First-principles data

PET-OMat-S (machine-learned potential) gives chalcopyrite CdSnP2 (biaxially strained by +1% in the (100) plane) a strain energy of 1.344 meV/atom and a half-trace of the in-plane stress tensor (compression negative) of 0.788 GPa.
r2SCAN+rVV10 gives CsIrS2 (space group R3m, #160) an orientationally averaged effective hole mass (harmonic average) of 0.910 m₀.
TM predicts that ZrTiSn2S8 (space group C2/m, #12) (remark: doubtful) has an orientationally averaged effective hole mass (harmonic average) of 0.403 m₀.
HSEsol gives NiPS3 (space group C2/m, #12) a calculated energy gap of 2.7 eV. Measurements on it find an optical gap of 1.6 eV (monoclinic).
r2SCAN gives NiGaF6 (space group R-3, #148) (in the ferromagnetic phase) a largest atomic spin magnetic moment of 2.208 μ_B.
LAK gives Ta3ReS8 (space group P-6m2, #187) (biaxially strained by +4.5% in the (0001) plane) a density of electronic states g(E) within roughly 0.4 eV on either side of the Fermi level of 0.584 states/eV per atom.
MACE-MPA-0 (machine-learned potential) gives Fe3Co4Pt3 (space group P3m1, #156) a stiffness matrix element C44 of 46.61 GPa, a ν_H of 0.361, a v_L (polycrystal) of 4.605 km s⁻¹, a polycrystalline shear wave velocity of 2.149 km s⁻¹ and a Debye temperature (elastic) of 305.7 K.
SevenNet-0 (machine-learned potential) gives Cd5HgS4Se2 (space group P3m1, #156) a stiffness matrix element C44 of 12.10 GPa, a ν_H of 0.368, a v_L (polycrystal) of 3.548 km s⁻¹, a polycrystalline shear wave velocity of 1.620 km s⁻¹ and a Debye temperature (elastic) of 179.8 K.
MACE-MPA-0 (machine-learned potential) gives SrPbSSe (space group R3m) a stiffness matrix element C44 of 33.36 GPa, a ν_H of 0.252, a v_L (polycrystal) of 3.642 km s⁻¹, a polycrystalline shear wave velocity of 2.097 km s⁻¹ and a Debye temperature (elastic) of 225.1 K.
MEAM (force field) gives Mn2FeCo (space group Amm2) (+1% biaxial strain in the (001) plane) a strain energy of 1.629 meV/atom and a half-trace of the in-plane stress tensor (compression negative) of 2.169 GPa.
PBEsol predicts that Mg2Pd (space group Fm-3m) has a B_0 of 62 GPa.
LDA predicts that MnC2N2S2 (space group C2/m, #12) (↑↑↓ spin order) has a largest atomic spin magnetic moment of 4.120 μ_B and an E − E(FM start) of -89.85 meV per Mn atom. In the lab, MnC2N2S2 (C2/m) shows an ordered moment of 4.02 μB (for Mn, 1.5 K, neutron powder diffraction).
HSE06 gives La2TaNbO8 (space group C2, #5) (biaxially strained by +1.6% in the (100) plane) a calculated minimum direct energy gap of 5.666 eV.
LDA gives BaSrAu4Sn4 (space group P4mm) (remark: doubtful: the k-mesh, or the interpolation on it, may be too coarse) a density of electronic states g(E) within roughly 0.2 eV on either side of the Fermi level of 0.455 states/eV per atom.
PBEsol gives TiCoCu (space group P4/nmm, #129) a V/N of 12 A^3/atom.
r2SCAN gives Rb2CaMgAs2 (space group P-4m2, #115) a B_0 of 26 GPa.
r2SCAN predicts that InGa4P4Sb (space group Cm, #8) has a V/N of 23 A^3/atom.
DSH gives orthorhombic Ba2In2O5 (+1% strain applied along the [010] axis) a calculated energy gap of 3.1 eV. Experiment gives Ba2In2O5 (Ima2) an optical gap of 2.94 eV (at an unstated temperature, by diffuse reflectance spectroscopy, on a polycrystal).
vdW-DF2 predicts that In2CO (space group R-3m, #166) (biaxially strained by -0.8% in the (0001) plane) has a density of electronic states g(E) within roughly 0.2 eV on either side of the Fermi level of 0.150 states/eV per atom.
SOGGA gives Ru2PdNi3GeSi2 (space group Ama2, #40) (remark: doubtful: it includes the strain energy of another functional's geometry) a heat of formation of -0.5 eV per atom.
TASK gives CrFCl2 (space group Immm) a net magnetization of 0.8 μ_B/atom.
r2SCAN gives FeBi3O7 (space group C2221, #20) (remark: not the ground state) a V/N of 14 A^3/atom.
r2SCAN gives ZnInGaSe3Te (space group P1, #1) a calculated minimum direct energy gap of 1.519 eV.
rev-vdW-DF2 predicts that CSe2 (space group P42/mnm, #136) has a CBM effective mass of 1.24 m₀.